Simulation summary

1. Rb2TeBr2Cl2I2 [C2/m, No. 12], -4.5% strain along [010], no Poisson relaxation: MN12-SX computed energy band gap 2.28 eV
2. CaCoNi3O8 [R-3m, No. 166]: hybrid DFT (HSE06) computed energy band gap 0.00 eV
3. Hf2Ti2SnS10 [C2/m]: rev-vdW-DF2 computed energy band gap 0.33 eV
4. Sn3Se4 [C2/m], -2% biaxial strain in the (001) plane: hybrid DFT (HSE06) computed energy band gap 0.00 eV
5. Pb4ZnS5 [I4, No. 79], lattice fixed to that of Pb4CdS5: DFT (r2SCAN) computed energy band gap 1.46 eV
6. Cd3PbS2Te2 [R3m, No. 160]: HISS+SOC computed energy band gap 0.99 eV
7. La2ScLuO6 [Pm, No. 6], lattice fixed to that of La2YLuO6: hybrid DFT (HSE06) computed energy band gap 5.36 eV
8. orthorhombic iridium monosilicide, uniaxial strain ε = +3% along [010]: hybrid DFT (HSE06) computed energy band gap 0.00 eV
9. SeOH2 [Pca2_1, No. 29], at a pressure of 3 GPa: HSE06+D3 computed energy band gap 3.20 eV
10. AgLi2LaBi2 [P-3m1, No. 164]: WC computed energy band gap 0.00 eV
11. zinc telluride [F-43m, No. 216], +3.6% [110]/[001] shear strain: PBEsol+D3(BJ) computed energy band gap 1.27 eV; vs experimental value: unstrained ZnTe (sphalerite, F-43m): band gap = 2.2 eV
12. MgLa3N [Pmmm, No. 47], under biaxial strain of -3% in the (010) plane: r2SCAN+SOC computed energy band gap 0.00 eV
13. PbSnS2 [Amm2, No. 38], under biaxial strain of +2% in the (001) plane: GW (G0W0 from r2SCAN) (remark: doubtful: the k-points may have missed a band edge, or a crossing of bands) computed energy band gap 1.26 eV; vs experimental value: unstrained PbSnS2 (Pnma): optical gap = 1.05 eV
14. WTi2Mo2C5 [R3m, No. 160], -3.6% (0001) biaxial strain, out-of-plane dimension fixed: DFT (PBEsol) computed energy band gap 0.00 eV
15. Ba2MnZn2As2O2 [I4/mmm, No. 139], antiferromagnetic order between adjacent (101) planes: DFT (r2SCAN) computed energy band gap 0.00 eV
16. Ba2AgAu4Sb3 [P-4m2, No. 115], uniaxial strain ε = +2.25% along [110]: DFT (PBEsol) computed energy band gap 0.00 eV
17. BaSrY2O5 [P-1], +1.5% biaxial strain in the (001) plane: hybrid DFT (HSE06) computed energy band gap 4.64 eV
18. SnS [P21/m]: r2SCAN+rVV10 computed energy band gap 0.38 eV; vs experimental value: SnS (orthorhombic, Pnma): band gap = 1.11 eV (single crystal, 77 K, indirect, optical absorption)
19. K2VCl3F [Immm, No. 71], ferromagnetic: hybrid DFT (HSE06) computed energy band gap 3.17 eV
20. CaGe4O9 [C2]: HSEsol computed energy band gap 5.04 eV
21. RbKHgSb [F-43m, No. 216]: WC computed energy band gap 0.00 eV
22. TaCr2CN2 [P3m1, No. 156]: MS2 computed energy band gap 0.00 eV
23. WMoIrCu [Pmm2, No. 25], at a pressure of 20 GPa: DFT (PBEsol) computed energy band gap 0.00 eV
24. HgPbF6 [R-3, No. 148]: DFT (r2SCAN) (remark: doubtful) computed energy band gap 1.84 eV
25. Cs3NaTe4 [Immm, No. 71], uniaxial strain ε = +0.8% along [001]: DFT (PBEsol) (remark: doubtful: the gap is so narrow that the bands may be crossed or inverted) computed energy band gap 0.10 eV
26. AuP3O8 [C2/m, No. 12]: DD-r2SCANH computed energy band gap 6.42 eV
27. LaMnCoP2 [F222, No. 22]: SOGGA computed energy band gap 0.00 eV
28. H4MnO2Cl2 [C2/m, No. 12], uniaxial strain ε = -3% along [001]: DFT (r2SCAN) (remark: not the ground state) computed energy band gap 2.94 eV
29. SrCuTeF [P4/nmm, No. 129]: hybrid DFT (HSE06) computed energy band gap 2.61 eV
30. Sn3S5Se [R3]: TASK computed energy band gap 2.00 eV
31. RuNiAu5Al [Pmm2, No. 25], lattice fixed to that of RuNiCu5Al: DFT (r2SCAN) computed energy band gap 0.00 eV
32. chalcopyrite ZnGeAs2 [I-42d]: N12 computed energy band gap 0.21 eV; vs experimental value: band gap = 1.15 eV